We ran r2SCAN on Mn2NiPt (#47) and found that its density is 11.30 g/cm³, its energy above competing phases is 17 meV/atom, its cohesive energy is 4.71 eV/atom and its states at Fermi level is 0.09 per eV per atom.
When zircon-type ScVO4 is calculated with r2SCAN+U, the theoretical band gap is 3.04 eV. As measured, it has an optical gap of 3.49 eV (77 K, lowest band of the luminescence excitation spectrum).
We ran r2SCAN+D4 on C2N4SeS (#7) and found that its net moment is 0.00 μB per atom.
When Ni3UO6 (R-3) is calculated with r2SCAN+rVV10, the net moment is 0.20 μB per atom.
We ran r2SCAN+rVV10 on LiOH·2H2O (#99) and found that its net moment is 0.00 μB per atom.
When ScHBrCl (#186) is calculated with G0W0 with the Bethe-Salpeter equation (from r2SCAN), the theoretical optical gap by G0W0 and the Bethe-Salpeter equation is 4.14 eV, the energy of the lowest direct exciton by G0W0 and the Bethe-Salpeter equation is 4.23 eV and the theoretical binding energy of the exciton that the optical gap counts is 0.56 eV.
We ran HSE06 on Cu2PNS2 (#36) and found that its theoretical band gap is 2.29 eV.
We ran HSEsol on CdAl2Te4 (#121) and found that its volume is 31.5 Å³ per atom.